DFT results

ScSn2N3 in P-3m1, No. 164 by DFT-HSE06 => volume 13.1 Å³ per atom
Rb3CoH6 in Fm-3m, -1.2% biaxial strain in the (111) plane by MS2 => volume 15.3 Å³ per atom
Ba2PdCu3Ga4 in P-4m2, No. 115 by r2SCAN+SOC => volume 21.1 Å³ per atom
Mn5NiCo6 in Cmmm, No. 65 by MEAM (force field) => volume 11.3 Å³ per atom
C34H30N4S2 in P-1, No. 2, at p = 2 GPa by DFT (LDA) (remark: doubtful: the cell isn't fully relaxed) => volume 8.0 Å³ per atom; vs observed: C34H30N4S2 (P-1) at ambient pressure: volume 10.35 Å³/atom (293 K, diffraction)
RbAlSe2O8 in P-3m1, No. 164, at p = 8 GPa by DFT-r2SCAN => volume 13.4 Å³ per atom
Ge3Si4C3 in R3m, No. 160 by DFT-PBEsol => volume 14.7 Å³ per atom
Ta2Nb5 in I4/mmm, No. 139, biaxial ε_∥ = -2%, (001) plane by PET-MAD-S 1.6 (machine-learned potential) => volume 18.0 Å³ per atom
Co2Pt2Ni in Imm2 by DFT-PBEsol => volume 12.5 Å³ per atom
Y2Mn3FeSi4 in P-4m2, No. 115 by DFT-PBEsol => volume 15.0 Å³ per atom
Ir4Mn in C2/m, at 2 GPa by DFT-PBEsol => volume 13.5 Å³ per atom
ZrMn6Ge6 in P6/mmm, No. 191, FM configuration by DFT-HSE06 (remark: doubtful) => volume 16.7 Å³ per atom; vs observed: ZrMn6Ge6 (P6/mmm): volume 14.27 Å³/atom (diffraction)
Fe5Co5PtNi in Imm2 by MACE-MPA-0 (machine-learned potential) => volume 12.0 Å³ per atom
Ti6CoBi in Pm-3, No. 200, at p = 6 GPa by PBEsol+SOC => volume 15.4 Å³ per atom
Ga4Al4Sb5As3 in P3m1, No. 156, biaxial ε_∥ = -1.5%, (11-20) plane by DFT-r2SCAN => volume 26.2 Å³ per atom
CaCuO2 in Cmmm, No. 65, biaxial ε_∥ = +3%, (010) plane by DFT-PBEsol => volume 12.1 Å³ per atom